crystal; space group; case; experiment; functional; remark; result
GaIr2Mo; #123; -; -; r²SCAN; -; near-Fermi-level density of states (DOS, window half-width ≈ 0.4 eV) 0.397 states/eV per atom
CrFePt6; P4/mmm; 1 + 1 superlattice; -; LDA; -; "near-Fermi-level density of states (DOS, window half-width ≈ 0.4 eV) 1.254 states/eV per atom; spin polarization near the Fermi level 9.53 %; maximum atom-resolved spin moment 3.016 μB; orbital magnetic moment of the most magnetic element 0.115 μB"
AuB2; P6/mmm; -; -; TM; -; near-Fermi-level density of states (DOS, window half-width ≈ 0.4 eV) 0.328 states/eV per atom
CrVB2; #38; 1 + 1 superlattice; -; BEEF-vdW; -; near-Fermi-level density of states (DOS, window half-width ≈ 0.4 eV) 0.545 states/eV per atom
U2AsPS2; #129; 1 + 1 superlattice; -; OFR2; -; "near-Fermi-level density of states (DOS, window half-width ≈ 0.4 eV) 1.228 states/eV per atom; spin polarization near the Fermi level 70.16 %; maximum atom-resolved spin moment 2.132 μB"
FeZr2; #139; -; -; MS-B86bl; -; "near-Fermi-level density of states (DOS, window half-width ≈ 0.4 eV) 1.094 states/eV per atom; spin polarization near the Fermi level 2.82 %; maximum atom-resolved spin moment 1.308 μB"
BaSrCaIn2Sb4; Cm; 1 + 1 superlattice; -; rMS-RPBEl; -; near-Fermi-level density of states (DOS, window half-width ≈ 0.4 eV) 0.219 states/eV per atom
Al2Ta3Zr; #42; -; -; r²SCAN; -; near-Fermi-level density of states (DOS, window half-width ≈ 0.4 eV) 0.498 states/eV per atom
Ru2BiSb; P21/c; 2 + 2 superlattice; -; GGA-PBEsol; -; near-Fermi-level density of states (DOS, window half-width ≈ 0.4 eV) 0.843 states/eV per atom
ordered Ta0.5Nb0.5S2; #164; 4 + 4 superlattice; -; OFR2; -; near-Fermi-level density of states (DOS, window half-width ≈ 0.4 eV) 0.674 states/eV per atom
PtNiMo2; #10; 4 + 4 superlattice; -; HSE; -; near-Fermi-level density of states (DOS, window half-width ≈ 0.4 eV) 0.526 states/eV per atom
MnMoTaGe; #216; -; -; r²SCAN; -; "near-Fermi-level density of states (DOS, window half-width ≈ 0.4 eV) 0.536 states/eV per atom; spin polarization near the Fermi level -86.62 %; maximum atom-resolved spin moment 1.994 μB"
NbTaSe2S2; #6; 2 + 2 superlattice; -; rVV10; -; near-Fermi-level density of states (DOS, window half-width ≈ 0.4 eV) 0.525 states/eV per atom
V4CrZrC2; #12; 2 + 2 superlattice; -; TM; -; near-Fermi-level density of states (DOS, window half-width ≈ 0.4 eV) 0.683 states/eV per atom
NaPoSeS; #13; 2 + 2 superlattice; -; MS2; doubtful; near-Fermi-level density of states (DOS, window half-width ≈ 0.4 eV) 0.229 states/eV per atom
NiCoIr2Cr2; #2; 2 + 2 superlattice; -; LDA; -; near-Fermi-level density of states (DOS, window half-width ≈ 0.4 eV) 0.942 states/eV per atom
Au2NiRu; #99; -; -; r²SCAN; doubtful: the cells may be in different spin or electronic states, so their differences needn't come from the stated change; near-Fermi-level density of states (DOS, window half-width ≈ 0.4 eV) 0.999 states/eV per atom
MoWB4; R3m; 1 + 1 superlattice; -; WC; -; near-Fermi-level density of states (DOS, window half-width ≈ 0.4 eV) 0.288 states/eV per atom
IrPdTi2SiGe; #6; 1 + 1 superlattice; -; r²SCAN; -; near-Fermi-level density of states (DOS, window half-width ≈ 0.4 eV) 0.614 states/eV per atom
hexagonal close-packed Ru; -; -; -; LAK; -; near-Fermi-level density of states (DOS, window half-width ≈ 0.4 eV) 0.793 states/eV per atom
Pt3Pd3Nb2; #59; 2 + 2 superlattice; -; HSE; -; near-Fermi-level density of states (DOS, window half-width ≈ 0.4 eV) 0.349 states/eV per atom
CaFeRuNi3; P6/mmm; 1 + 1 superlattice; -; r²SCAN; -; "near-Fermi-level density of states (DOS, window half-width ≈ 0.4 eV) 0.690 states/eV per atom; spin polarization near the Fermi level -36.39 %; maximum atom-resolved spin moment 3.070 μB"
Ru2LaAsSi; #107; -; -; r2SCAN+rVV10; -; near-Fermi-level density of states (DOS, window half-width ≈ 0.4 eV) 0.405 states/eV per atom
bct Sn; #139; -; -; LDA; -; near-Fermi-level density of states (DOS, window half-width ≈ 0.4 eV) 0.540 states/eV per atom
Ga2AuPdZr2; #187; 1 + 1 superlattice; -; GGA-PBEsol; -; "near-Fermi-level density of states (DOS, window half-width ≈ 0.4 eV) 0.617 states/eV per atom; Hill-averaged shear modulus GH 62.12 GPa; E_Hill 162.7 GPa; largest normal-mode wavenumber at the simulation cell's Brillouin-zone center 247.9 1/cm; Poisson's ratio (Voigt–Reuss–Hill average) 0.309; isotropic aggregate VP 4.725 km s⁻¹"
AlPt3; #221; -; -; LDA; -; near-Fermi-level density of states (DOS, window half-width ≈ 0.4 eV) 0.600 states/eV per atom
In2Ru4WTa; #166; 1 + 1 superlattice; -; LDA; -; near-Fermi-level density of states (DOS, window half-width ≈ 0.4 eV) 0.821 states/eV per atom
Fe2Mn2NbTa; #51; 2 + 2 superlattice; -; GGA-PBEsol; -; near-Fermi-level density of states (DOS, window half-width ≈ 0.4 eV) 1.408 states/eV per atom
Ta2Co; I4/mcm; -; -; r2SCAN+rVV10; -; near-Fermi-level density of states (DOS, window half-width ≈ 0.4 eV) 0.871 states/eV per atom
hexagonal close-packed Ni; -; -; Ni (Fm-3m): ordered moment = 0.6 μB (for Ni, reduced to saturation at 0 K); PBEsol+SOC; -; "near-Fermi-level density of states (DOS, window half-width ≈ 0.4 eV) 1.649 states/eV per atom; maximum atom-resolved spin moment 0.639 μB; magnitude of the largest atomic orbital magnetic moment 0.047 μB"
PuRh3B2; P6/mmm; -; -; HISS; -; "near-Fermi-level density of states (DOS, window half-width ≈ 0.4 eV) 0.284 states/eV per atom; spin polarization near the Fermi level 42.10 %; maximum atom-resolved spin moment 5.225 μB"
PtNiNb2Ge2; #26; 1 + 1 superlattice; -; MS-PBEl; -; near-Fermi-level density of states (DOS, window half-width ≈ 0.4 eV) 0.592 states/eV per atom